[B1WC] CsTe₂Y [R3m]: computed Eg (direct) = 2.665 eV
[hybrid DFT (HSE06)] CdS₇Zn₆ [R3m]: computed Eg (direct) = 2.764 eV
[HSE12s] GeS₅Sr₄ [I4], pressurized to 1 GPa: computed Eg (direct) = 3.434 eV
[DD-r2SCANH] MgO (magnesium oxide) [P4₂/mnm], -1.5% uniaxial strain parallel to [110]: computed Eg (direct) = 7.033 eV [measured: unstrained MgO (rock salt, Fm-3m): band gap 7.7 eV]
[GW (G0W0 from r2SCAN)] KCd2AlSe4 [I-4], at 2 GPa: computed Eg (direct) = 2.533 eV
[r2SCAN0] CdCuInS₃ [Cm]: computed Eg (direct) = 1.987 eV
[HSE12] Ag2CdSiTe4 [I-42m]: computed Eg (direct) = 1.399 eV
[r2SCAN0] InGaN2 [I-42d], -1% biaxial strain in the (001) plane: computed Eg (direct) = 2.441 eV [measured: In0.5Ga0.5N (alloy, wurtzite, P63mc): band gap 1.75 eV (film, 295 K, optical absorption)]
[hybrid DFT (HSE06)] Br₂ClIn₂K [I4/mmm]: computed Eg (direct) = 2.385 eV, direction-averaged hole mass mh (harmonic mean) = 0.394 mₑ, Hill shear modulus = 6.29 GPa, VRH-averaged elastic modulus E = 16.71 GPa, c11 = 25.39 GPa, c12 = 17.21 GPa
[PBE0] AlIn₅P₄Sb₂ [P3m1], +1.5% uniaxial strain parallel to [11̄00] (remark: doubtful): computed Eg (direct) = 0.347 eV
[HSEsol] B₂PSb [R3m], +1.5% biaxial strain parallel to (0001): computed Eg (direct) = 1.984 eV
[hybrid DFT (HSE06)] MgGa₂O₄ (magnesium gallate) [Cmcm], constrained to the MgAl₂O₄ lattice: computed Eg (direct) = 5.962 eV
[hybrid DFT (HSE06)] At₂Pb [P6₃mc], +2.4% uniaxial strain parallel to [112̄0]: computed Eg (direct) = 2.116 eV
[hybrid DFT (HSE06)] Ca4Mg2BiAsSb2 [Pm]: computed Eg (direct) = 1.180 eV, direction-averaged hole mass mh (harmonic mean) = 0.253 mₑ, Hill shear modulus = 23.82 GPa, VRH-averaged elastic modulus E = 59.35 GPa, Poisson's ratio (Hill) = 0.246, longitudinal wave speed cL in a polycrystal = 4.091 km s⁻¹
[DFT (r2SCAN)] Hf₃O₈Si [P4̄3m]: computed Eg (direct) = 4.871 eV
[HSE06+D3] S₂Sb₂Se [R3̄m], -2.25% biaxial strain parallel to (0001): computed Eg (direct) = 1.029 eV, half-trace of the in-plane stress tensor (compression negative) = -2.696 GPa [measured: S2Sb2Se (alloy, Pnma): band gap 1.42 eV (film, optical transmission)]
[vdW-DF2] AuCl₄Li₃ [R3m]: computed Eg (direct) = 1.478 eV
[TM] WF₃ (tungsten trifluoride) [C2/m], +2.4% biaxial strain in (001), no Poisson relaxation: computed Eg (direct) = 0.596 eV
[RS-DDH] AlAs₂Ga₂P [Imm2]: computed Eg (direct) = 1.850 eV
[r2SCANh] Al₂InP₂Sb [I4̄m2], pressurized to 2 GPa: computed Eg (direct) = 1.844 eV
[vdW-DF-cx] Cd3SSe2 [P31m]: computed Eg (direct) = 0.792 eV
[DFT (PBEsol)] δ-NOTa, -1.5% biaxial strain parallel to (001): computed Eg (direct) = 1.997 eV [measured: unstrained NOTa (C2/m): smallest direct gap 2.59 eV (powder, optical)]
[DFT (r2SCAN)] ordered PbZnSe₁.₅Te₀.₅ [R3m], constrained to the Cd₂Zn₂Se₃Te lattice: computed Eg (direct) = 1.180 eV
[RS-DDH+SOC] ordered Cs₁.₅Rb₀.₅Te [P4̄m2]: computed Eg (direct) = 3.339 eV
[vdW-DF2] Ca₃SeTe₂ [Immm]: computed Eg (direct) = 2.317 eV
[HISS] AuKSe₂ [P4/mbm], -3% biaxial strain in (100), no Poisson relaxation: computed Eg (direct) = 2.389 eV, strain energy = 13.17 meV atom⁻¹, half-trace of the in-plane stress tensor (compression negative) = -2.643 GPa
[r2SCAN+D4] K₂Na₂OSe [P4mm]: computed Eg (direct) = 2.438 eV
[evGW0@r2SCAN] ordered Sc₀.₂₅Ga₀.₅Al₀.₂₅N [Cmmm]: computed Eg (direct) = 1.637 eV
[HSEsol+SOC] ordered GaTa₀.₅Nb₀.₅O₄ [P2]: computed Eg (direct) = 5.075 eV, Hill shear modulus = 94.69 GPa, VRH-averaged elastic modulus E = 250.1 GPa, Poisson's ratio (Hill) = 0.321, longitudinal wave speed cL in a polycrystal = 7.036 km s⁻¹, transverse elastic wave velocity in the polycrystal = 3.616 km s⁻¹
[MGGAC] AgIrS₂ [R3̄m]: computed Eg (direct) = 1.861 eV
[B3PW91] BiNa₂Te₄Y [P2/m]: computed Eg (direct) = 2.475 eV
[hybrid DFT (HSE06)] NaGaO2 [I-42d], -1% biaxial strain in the (100) plane: computed Eg (direct) = 4.541 eV